Q: What does HSE06+D3 give for C7H7IO4 (P-1)?
A: The V/N is 11.6 Å³ per atom.

Q: What does HSE06 give for HfIn2Br2I4 (C2/m)?
A: The computed lowest direct bandgap is 2.940 eV and the hole effective mass m_h* harmonically averaged over directions is 0.813 m_e.

Q: What does PBE0 give for B3N2P (Fmm2) (at 1 GPa)?
A: The computed lowest direct bandgap is 2.129 eV and the median energy of optical excitations is 7.187 eV.

Q: What does mBJ give for theta-aluminum oxide (uniaxially strained by +3.6% along [100])?
A: The CBM effective mass is 0.43 m_e.

Q: What does rev-vdW-DF2 give for nitrogen (C222_1) (pressure: 1.5 GPa)?
A: The computed E_g is 6.63 eV.
When N2 (Pa-3) is measured, the optical gap is 8.5 eV (film, 6 K, VUV absorption).

Q: What does PBEsol give for BiY3O6 (R-3)?
A: The V/N is 15.3 Å³ per atom.

Task: estimate the PBEsol result for RuW2B2 (P4/mbm).
Answer: density 14.72 g/cm^3, average distance from each atom to its closest neighbor 2.150 angstrom, unit cell dimension a 5.549 angstrom, c-axis lattice parameter 3.594 angstrom and average of the 4 shortest interatomic distances from the Ru site 2.222 angstrom

Task: estimate the r2SCAN result for AgRu3Ti8 (P4/mmm).
Answer: V/N 15.7 Å³ per atom

Q: What does r2SCAN+rVV10 give for ordered MgGe0.5Si0.5O3 (Cc)?
A: The CBM effective mass is 0.44 m_e.

Task: estimate the r2SCAN+rVV10 result for Si2C3 (R3m) (pressure: 2 GPa) (remark: doubtful: the cell's symmetry or starting geometry may have kept it from a lower structure).
Answer: unit cell dimension a 2.796 angstrom, c-axis lattice parameter 42.41 angstrom, density 3.199 g/cm^3 and ΔV/V_0 -1.170 %

Task: estimate the r2SCAN+rVV10 result for Ti2ZnN (P63/mmc).
Answer: computed E_g 0.00 eV

Q: What does HSE06 give for Sn4CdSe5 (I4/m) ((001) biaxial strain, ε = -1.5%)?
A: The computed lowest direct bandgap is 0.354 eV.